Simulation summary

## rhombohedral BaSrBiSbO$_6$ (R3, rhombohedral)
GW (G₀W₀@r²SCAN) results
calculated VBM–CBM gap: 3.60 eV

## tetragonal LiFe$_3$Ni$_{12}$ (P4/mmm, tetragonal)
r²SCAN results
ΔH$_f$: -0.09 eV/atom

## (100)-oriented triclinic C$_7$H$_2$N$_2$S$_2$F$_3$ surface (P$\bar{1}$, triclinic)
r²SCAN+rVV10 results
surface energy γ: 0.14 J/m2

## orthorhombic FeInSn (Fddd, orthorhombic)
r²SCAN results
bulk modulus: 75 GPa

## (010)-oriented orthorhombic La$_2$Os surface (Pnma, orthorhombic)
r²SCAN results
vacuum work function: 2.60 eV

## tetragonal ScTi$_2$Co$_3$ (P4/mmm, tetragonal)
r²SCAN results
net spin moment: 0.34 μB/atom

## orthorhombic ferrous aluminate (FeAl$_2$O$_4$) (Imma, orthorhombic)
r²SCAN+U results
volume: 9.6 Å3/atom
measured: FeAl2O4 (Fd-3m): volume = 9.69 Å³/atom (diffraction)

## orthorhombic Cs$_4$Ni$_3$F$_{10}$ (Cmce, orthorhombic)
r²SCAN+U results
D$_{calc}$: 4.89 g cm⁻³
energy relative to competing phases: -3 meV/atom

## monoclinic Ag$_2$MgSiSe$_3$S (Cm, monoclinic)
HSE results
calculated minimum vertical gap between the valence and conduction bands: 1.99 eV
calculated energy gap including spin-orbit interaction: 1.90 eV

## MoSi2-type FeAl2 (I4/mmm)
r²SCAN results
bulk modulus: 126 GPa

## orthorhombic SrCaGe (Pnma, orthorhombic)
r²SCAN results
D$_{calc}$: 3.63 g cm⁻³
energy relative to competing phases: -32 meV/atom
cohesive energy per atom: 3.31 eV/atom

## orthorhombic AgTe$_5$ (Cmcm, orthorhombic)
a learned potential, harmonic, on a structure that the potential relaxed and DFT didn't results
lowest Γ-point optical phonon frequency from a machine-learned potential (negative if imaginary): 21 cm⁻¹
highest Γ-point phonon frequency without LO-TO splitting (machine-learning potential): 123 cm⁻¹
lowest phonon frequency at cell-doubling wavevectors from a machine-learning potential (negative if imaginary): 13 cm⁻¹
largest imaginary phonon frequency from a machine-learning potential (given as negative, 0 if none): 0 cm⁻¹
MLIP maximum phonon frequency: 135 cm⁻¹
⟨ω$_{ph}$⟩ (ML potential): 81 cm⁻¹

## trigonal GdMg$_5$Sb$_4$ (P$\bar{3}$m1, trigonal)
r²SCAN results
modulus of rigidity: 18 GPa
E: 48 GPa

## orthorhombic Pt$_2$HfSi (Cmcm, orthorhombic)
r²SCAN results
net spin moment: 0.00 μB/atom

## MnGa4 (Im-3m), double counting: fixed, kelvin: 600
r²SCAN+DMFT at 600 K with a fixed double counting, paramagnetic results
E$_g$ (DMFT, paramagnetic): 0.0 eV
maximum single-axis long-lived local moment of the paramagnetic phase from DMFT: 0.62 μ_B
largest unscreened (instantaneous) local moment along one axis within DMFT: 1.99 μ_B
measured: MnGa4 (Im-3m): band gap = 0 eV (a metal, no gap)

## (0001)-oriented trigonal VFe$_3$Si$_2$ surface (P$\bar{3}$m1, trigonal)
r²SCAN results
surface energy γ: 1.82 J/m2